Calculated properties

In the lab, WO3 (P21/c) shows a volume of 13.22 Å³/atom (diffraction).
Q: What does PBE give for WO<sub>3</sub> (tungsten trioxide) (R-3m)?
A: The atomic volume is 14.1 Å^3/atom.